PrPt2 (Fd-3m): theory against experiment

### Volume
| source | value | notes |
|---|---|---|
| PBE0 | 19.56 Å³/atom | calculated |
| OFR2 | 19.3 Å³/atom | calculated |
| r2SCAN | 19.66 Å³/atom | calculated |
| optB86b-vdW | 19.61 Å³/atom | calculated |
| RPBE | 20.48 Å³/atom | calculated |
| BLYP | 21.24 Å³/atom | calculated |
| AM05 | 19.09 Å³/atom | calculated |
| r2SCAN0 | 19.38 Å³/atom | calculated |
| revTPSS | 19.23 Å³/atom | calculated |
| LDA | 18.83 Å³/atom | calculated |
| PBEsol | 19.17 Å³/atom | calculated |
| HSEsol | 19.05 Å³/atom | calculated |
| HSE06 | 19.55 Å³/atom | calculated |
| r2SCANh | 19.56 Å³/atom | calculated |
| experiment | 19.09 Å³/atom | diffraction |

### Lattice constant a
| source | value | notes |
|---|---|---|
| PBE | 7.834 Å | calculated |
| vdW-DF2 | 8.086 Å | calculated |
| BEEF-vdW | 7.882 Å | calculated |
| LDA | 7.673 Å | calculated |
| vdW-DF-cx | 7.739 Å | calculated |
| PBE0 | 7.772 Å | calculated |
| HSE06 | 7.771 Å | calculated |
| rVV10 | 7.919 Å | calculated |
| revPBE+D3 | 7.715 Å | calculated |
| HSE06+D3 | 7.65 Å | calculated |
| r2SCAN | 7.785 Å | calculated |
| PBEsol | 7.72 Å | calculated |
| optB88-vdW | 7.837 Å | calculated |
| LAK | 7.904 Å | calculated |
| experiment | 7.711 Å | MgCu2 type |
| experiment | 7.709 Å | - |